| Formula | Symmetry | Theory | Remark | Result | experiment |
|---|---|---|---|---|---|
| lead chromate oxide | C2/m | r²SCAN+rVV10 | - | formation energy -1.7 eV/atom | formation enthalpy -1172 kJ/mol (298.15 K, acid solution calorimetry) |
| yttrium disilicate (111)/silver(111) interface | - | r²SCAN+rVV10 | - | spacing 2.27 Å | - |
| aluminum fluoride (01−12)/indium(101) interface | - | r²SCAN+rVV10 | this method failed a lab check: a work of adhesion's change between two substrates | work of separation 0.250 J/m²; work of adhesion (at most twice the metal's surface energy) 0.246 J/m²; contact angle 122 degrees | - |
| IrZr/a-HfSiO4 | - | r2SCAN | a learned potential made the glass; this method failed a lab check: effective work function on HfO₂ | effective work function 3.97 eV | - |
| Tl3In5Se8 | P422 | HSE06 | - | calculated band gap 1.0 eV | - |
| hexagonal palladium monotelluride (10-10) deposited on cubic cadmium telluride (110) | - | r²SCAN+rVV10 with HSE06 band edges | this method failed a lab check: a barrier's change between two metals on one substrate | electron barrier 0.569 eV; hole barrier 0.722 eV | - |
| fcc platinum(110) on tetragonal lead titanate (100) | - | r²SCAN+rVV10 | - | shortest distance across 2.10 Å; interface dipole 1.20 eV | - |
| Al0.875Ga0.125As0.9375Sb0.0625/gallium arsenide heterojunction, strained to Al0.3125Ga0.6875As (001) | - | HSE06 with spin–orbit coupling | - | electron barrier from the first layer into the second -0.139 eV; hole barrier from the first layer into the second -0.354 eV; calculated first layer's gap 1.79 eV; calculated second layer's gap 1.29 eV | - |
| D03 LaMg3(100) on rhombohedral silver indium oxide (01-12) | - | r²SCAN+rVV10 | - | shortest distance across 1.89 Å; interface dipole -1.06 eV | - |
| I4/mmm TiAl3(101) on R-3 CaMgC2O6(10-14) | - | r²SCAN+rVV10 | - | shortest distance across 1.92 Å; interface dipole 1.30 eV | - |
| hexagonal tantalum diboride (0001) deposited on cubic zirconia(111) | - | r²SCAN+rVV10 with HSE06 band edges | this method failed a lab check: a barrier's change between two metals on one substrate | electron barrier 0.971 eV; hole barrier 4.02 eV | - |
| cubic lanthanum monoselenide (100) on monoclinic magnesium tungstate (010) | - | r²SCAN+rVV10 | this method failed a lab check: work of separation | work of separation 0.729 J/m² | - |